Computed values

According to HSE06@PBE, CdMg2O3 (I4/mmm) has a calculated largest spacing between adjacent energy levels near the Fermi level of 2.664 eV and a calculated occupied-unoccupied gap of 2.664 eV.

According to PBEsol, chlorine substituting for oxygen (Cl_O) (next to 1 Al) in AlScIn2O6 (P-6m2) (1 of 18 replaced) has a calculated largest spacing between adjacent energy levels near the Fermi level of 1.837 eV and a calculated occupied-unoccupied gap of 0.000 eV.

According to PBE, a neutral oxygen vacancy defect (Vac_O) (site 4 of 4) in LiNaI6O16 (P-4) (simulation box of 24 atoms) has a calculated largest spacing between adjacent energy levels near the Fermi level of 1.197 eV and a calculated occupied-unoccupied gap of 1.197 eV.

Measurements on undoped CdS (sphalerite, F-43m) find a band gap of 2.42 eV (298 K). According to PBEsol, antimony substituting for sulfur (Sb_S) in cubic CdS (F-43m) (1 of 16 replaced) has a calculated largest spacing between adjacent energy levels near the Fermi level of 0.577 eV and a calculated occupied-unoccupied gap of 0.000 eV.

Measurements on SnS1.4Se0.6 (alloy, P-3m1) find a band gap of 1.65 eV (300 K, optical absorption). At the PBE+D3(BJ) level, Sn5S7Se3 (P3m1) shows a calculated largest spacing between adjacent energy levels near the Fermi level of 0.718 eV and a calculated occupied-unoccupied gap of 0.718 eV.

Measurements on MoSSe (P3m1) find an optical gap of 1.68 eV (film, 1 layer, photoluminescence). According to rev-vdW-DF2, tantalum substituting for molybdenum (Ta_Mo) (next to 6 S) in MoSSe (P-6m2) (1 of 8 replaced) has a calculated largest spacing between adjacent energy levels near the Fermi level of 0.612 eV and a calculated occupied-unoccupied gap of 0.000 eV.

According to B3LYP, a neutral Br-on-Cl antisite in Cu2ClBr (P213) (32-atom cell) has a calculated largest spacing between adjacent energy levels near the Fermi level of 2.370 eV and a calculated occupied-unoccupied gap of 2.370 eV.

At the PBE level, indium substituting for scandium (In_Sc) in cubic ScF3 (1 of 8 replaced) shows a calculated largest spacing between adjacent energy levels near the Fermi level of 5.913 eV and a calculated occupied-unoccupied gap of 5.913 eV.

In experiments on undoped Ga2CdS4 (I-4), the band gap is 3.54 eV (photoconductivity response). At the HSE06@PBE level, phosphorus substituting for sulfur (P_S) in defect chalcopyrite Ga2CdS4 (I-4) (1 of 20 replaced) (remark: doubtful) shows a calculated largest spacing between adjacent energy levels near the Fermi level of 1.683 eV.

Experiment gives undoped TiZrO4 (alloy, Pbcn) a band gap of 3.65 eV (diffuse reflectance at room temperature). According to PBEsol, niobium substituting for titanium (Nb_Ti) in TiZrO4 (I-4m2) ((001)-oriented, in-plane biaxial strain of -1%, 1 of 5 sites doped) has a calculated largest spacing between adjacent energy levels near the Fermi level of 2.747 eV and a calculated occupied-unoccupied gap of 0.000 eV.

At the PBEsol0 level, Mn substituting for Li in LiH (Fm-3m) (1 in 27) (remark: doubtful) shows a calculated largest spacing between adjacent energy levels near the Fermi level of 2.982 eV.

At the HSE06@PBE level, a neutral oxygen vacancy defect (Vac_O) (next to 1 Hf and 1 Zr) in Zr3HfO8 (I-42m) (simulation box of 24 atoms) shows a calculated largest spacing between adjacent energy levels near the Fermi level of 3.548 eV and a calculated occupied-unoccupied gap of 1.984 eV.

Experimentally, Ba0.5Sr0.5TiO3 (alloy, Pm-3m) has an optical gap of 3.96 eV (film). According to TPSS, Ti2SrBaO6 (R3m) has a calculated largest spacing between adjacent energy levels near the Fermi level of 2.532 eV and a calculated occupied-unoccupied gap of 2.532 eV.

Experimentally, undoped GeO2 (rutile, P42/mnm) has a band gap of 4.68 eV (10 K, optical absorption). At the PBEsol level, a neutral H interstitial in rutile GeO2 (P42/mnm) (24-atom cell) shows a calculated largest spacing between adjacent energy levels near the Fermi level of 1.733 eV and a calculated occupied-unoccupied gap of 0.000 eV.

Experiment gives undoped ZnS (phase not stated) a band gap of 3.66 eV (300 K, direct). According to vdW-DF-cx, phosphorus substituting for sulfur (P_S) (site 4 of 5) in ZnS (Cm) (1 of 15 replaced) has a calculated largest spacing between adjacent energy levels near the Fermi level of 1.926 eV and a calculated occupied-unoccupied gap of 0.000 eV.

At the PBEsol level, GeSi3O8 (C2) shows a calculated largest spacing between adjacent energy levels near the Fermi level of 4.932 eV and a calculated occupied-unoccupied gap of 4.932 eV.

At the LDA level, CdMg4S5 (Cm) shows a calculated largest spacing between adjacent energy levels near the Fermi level of 1.961 eV and a calculated occupied-unoccupied gap of 1.961 eV.

At the HSEsol level, neutral antisite gallium on the indium sublattice (Ga_In) (site 3 of 3) in GaIn5P6 (P-4m2) (simulation box of 24 atoms) shows a calculated largest spacing between adjacent energy levels near the Fermi level of 1.430 eV and a calculated occupied-unoccupied gap of 1.430 eV.

At the PBEsol level, a two-dimensional structure of SnHf2S6 shows a calculated largest spacing between adjacent energy levels near the Fermi level of 1.040 eV and a calculated occupied-unoccupied gap of 1.040 eV.

At the HSE03 level, γ-AlLiO2 shows a calculated largest spacing between adjacent energy levels near the Fermi level of 6.231 eV and a calculated occupied-unoccupied gap of 6.231 eV.

According to PBEsol, tellurium substituting for selenium (Te_Se) in CuRb5Se3 (P31m) (1 of 9 replaced) has a calculated largest spacing between adjacent energy levels near the Fermi level of 0.392 eV and a calculated occupied-unoccupied gap of 0.392 eV.

Experiment gives undoped SiC (α (mainly 6H), P63mc) a band gap of 2.86 eV (298 K). According to HSE06@PBE, neutral antisite carbon on the silicon sublattice (C_Si) (site 1 of 3) in 6H-SiC (simulation box of 48 atoms) has a calculated largest spacing between adjacent energy levels near the Fermi level of 2.401 eV and a calculated occupied-unoccupied gap of 2.401 eV.

At the LDA level, AsPN2F4 (Cm) shows a calculated largest spacing between adjacent energy levels near the Fermi level of 3.865 eV and a calculated occupied-unoccupied gap of 3.865 eV.

According to PBE, titanium substituting for yttrium (Ti_Y) in YCaNa3Se4 (P-43m) (1 of 4 replaced) has a calculated largest spacing between adjacent energy levels near the Fermi level of 1.653 eV and a calculated occupied-unoccupied gap of 0.000 eV.